DFT results

AlRu<sub>6</sub>Si in No. 123 | PET-OMat-S (machine-learned potential) | Hill-averaged shear modulus G<sub>H</sub>: 47.94 GPa | Young's modulus (Voigt–Reuss–Hill average): 134.5 GPa | stiffness matrix element C11: 280.8 GPa | stiffness matrix element C12: 186.5 GPa | stiffness matrix element C13: 221.2 GPa | stiffness matrix element C33: 262.6 GPa
GaTi<sub>2</sub>C in No. 160 | PET-OMAD-S (machine-learned potential) (remark: without LO-TO splitting) | highest-frequency Γ mode without LO–TO splitting: 654 1/cm
Sn<sub>4</sub>CuLiTiHf in No. 25 | r²SCAN | density ρ: 8.235 g/cm³ | mean NN distance: 2.786 angstrom | a: 4.103 angstrom | unit-cell edge length b: 4.122 angstrom | cell length c: 9.199 angstrom | average of the 12 shortest interatomic distances from the Ti site: 3.029 angstrom
PtSSe in No. 24 | r²SCAN | DOS within ~0.2 eV of E<sub>F</sub>: 0.654 states/eV per atom
Ge<sub>2</sub>SnS<sub>2</sub>Te in No. 164 | MACE-MPA-0 (machine-learned potential) | ΔE<sub>f</sub>: -0.2 eV per atom
GaIr<sub>2</sub>Ti in No. 139, -2% [001] uniaxial strain | PBEsol | DOS within ~0.2 eV of E<sub>F</sub>: 0.248 states/eV per atom | average v<sub>F</sub>: 7.126 10⁵ m/s | strain energy per atom: 4.273 meV per atom | uniaxial stress (+ tensile, − compressive): -4.954 GPa
Ga<sub>4</sub>InPAs<sub>4</sub> in No. 160, pressurized to 2 GPa | evGW0@PBEsol | calculated band gap: 1.2 eV
CCl2F2 in Fdd2, at 3 GPa | PBEsol+D3 | electron effective mass: 2.56 m₀
In<sub>2</sub>PAs in No. 187 | r²SCAN | V/N: 22 Å³/atom
Cu<sub>5</sub>Au<sub>4</sub>Co in No. 156 | SOGGA | ΔE<sub>f</sub>: 0.1 eV per atom
MnCo4Pt in P2/m, +1.5% uniaxial strain along [100] | r²SCAN | DOS within ~0.2 eV of E<sub>F</sub>: 0.650 states/eV per atom | spin polarization P close to the Fermi level: -51.59 % | largest local magnetic moment (spin contribution): 3.546 μ_B
HfLi<sub>2</sub>Ba<sub>2</sub>S<sub>5</sub> in No. 12 | r²SCAN | θ<sub>D</sub> from elastic constants: 287.8 K
ScSF in No. 129 | PBEsol | calculated lowest direct band-gap energy E<sub>dir</sub>: 0.549 eV
Fe<sub>4</sub>WTa in No. 164 | MACE-MPA-0 (machine-learned potential) | V/N: 13 Å³/atom
GaTi<sub>3</sub>C in No. 221 | PBEsol | V/N: 14 Å³/atom
GaYBr<sub>6</sub> in No. 225 | B3PW91 | calculated band gap: 2.3 eV
NiPt<sub>2</sub>Zr in No. 139 | HSE06 | ΔE<sub>f</sub>: -1.0 eV per atom
Ni<sub>3</sub>Ta in No. 59, +2% [100] uniaxial strain | r²SCAN | a: 4.296 angstrom | unit-cell edge length b: 5.045 angstrom | cell length c: 4.478 angstrom | density ρ: 12.22 g/cm³ | mean NN distance: 2.495 angstrom | shortest Ni nearest-neighbour distance: 2.485 angstrom; vs expt.: Ni3Ta (Pmmn): a = 4.24, b = 5.1, c = 4.52 Å (diffraction, on the paper's own axes)
CH<sub>3</sub>F<sub>2</sub>NOS in No. 2, pressurized to 0.5 GPa | r²SCAN+D3(BJ) | electron effective mass: 1.07 m₀
NaSeO<sub>2</sub>F in No. 11 | PBEsol | calculated band gap: 3.5 eV
Au<sub>2</sub>MgSiS<sub>2</sub>Se<sub>2</sub> in No. 5 | HSE12s (remark: doubtful: it relaxed to a cell whose proportions differ from the given one's by over 8%) | V/N: 24 Å³/atom
BiAlCo<sub>2</sub>Ta<sub>2</sub> in No. 122 | HSE06 | V/N: 17 Å³/atom
tetragonal perovskite NbKO<sub>3</sub>, [110]–[001] shear strain: +5.4% | vdW-DF2 (remark: doubtful: the cells may differ in a second way, such as a distortion that only some of them made, so their differences needn't come from the stated change) | electron effective mass: 0.61 m₀
SnHf<sub>2</sub>GeO<sub>8</sub> in No. 59 | vdW-DF-cx (remark: doubtful: it includes the strain energy of another functional's geometry) | ΔE<sub>f</sub>: -2.6 eV per atom